Calculated properties

WS2 [P63/mmc], +2.4% biaxial strain in the (0001) plane; CHGNet 0.3.0+D3(BJ) (machine-learned potential); volume: 18.2 Å³/atom; vs measured: unstrained WS2 (P63/mmc): volume 17.68 Å³/atom (diffraction)